Calculated properties

Within r2SCAN+rVV10, ordered Mg0.75Cd0.25Se (space group C2/m) is found to have a magnetic moment of 0.0 μB per atom.
Experiment gives GaCo (Pm-3m) a volume of 11.92 Å³/atom (diffraction). Within PBEsol, B2 GaCo (space group Pm-3m) is found to have a volume of 11 Å³ per atom.
The (111) surface of Rh2Th5 (space group C2/c) was studied in r²SCAN, where its work function equals 2.9 eV.
AlPtTi2 (space group I4/mmm) was studied in r²SCAN, where its bulk modulus equals 145 GPa.
Within r2SCAN+D4, ScSbSe3 (space group P21/m) is found to have a barrier to sliding of 1.40 meV/Å² and a barrier to sliding, at the harder gap if there are two of 1.40 meV/Å².
Ba3RhC3N3 (space group P63/m) was studied in the study of doping limits (r2SCAN, against HSE06's band edges), where its p-type doping limit above the valence-band top equals -0.35 eV.
MgGd3N (space group Pm-3m) was studied in r2SCAN+rVV10, where its density equals 7.15 g/cm³, its energy above competing phases equals 14 meV/atom, its cohesive energy equals 4.66 eV/atom and its states at Fermi level equals 0.71 per eV per atom.
TaMgLaCaO6 (space group P21) (spin-paired calculation) was studied in r2SCAN+rVV10, where its formation energy equals -3.5 eV per atom.